Computed values

crystal & symmetry & case & theory & result & experimental value \\
\hline
hcp hafnium & - & - & SCAN & density of states within about 0.4 eV of the Fermi level 0.800 states/eV per atom & - \\
CoRh (11-20) surface & R-3m, #166 & 6.6 Å film & GGA-PBE & work function 4.44 eV & - \\
ordered InSb0.5As0.5 (010) surface & Cm, #8 & 6.7 Å film & GGA-PBEsol & mean distance to the nearest neighbour 2.679 Å; distance between the film's outermost nuclei 5.202 Å; shortest distance between two atoms 2.614 Å & - \\
SnTiHf2S8 & Pm, #6 & 2D form, 2 layers & LDA & computed smallest direct gap 0.691 eV & - \\
spinel Y2MgS4 & Fd-3m & - & PET-OMat-S+D3(BJ) (machine-learned potential) & bulk modulus 66 GPa & - \\
ordered W0.2Mo0.8 & C2/m, #12 & Ta_Mo (next to 6 Mo and 2 W), 12.5% Ta & r²SCAN & density of states within about 0.4 eV of the Fermi level 0.485 states/eV per atom & - \\
ordered Ga0.75Al0.25N (11-20) surface & P3m1, #156 & 4.8 Å film & HSE06@PBE & computed band gap 2.52 eV & Ga0.75Al0.25N (alloy, P63mc): band gap = 3.95 eV (film, 106 nm, 300 K, spectroscopic ellipsometry) \\
NbPS & Immm & (001) surface, 6.0 Å film & GGA-PBE & density of states within about 0.2 eV of the Fermi level 0.472 states/eV per atom & - \\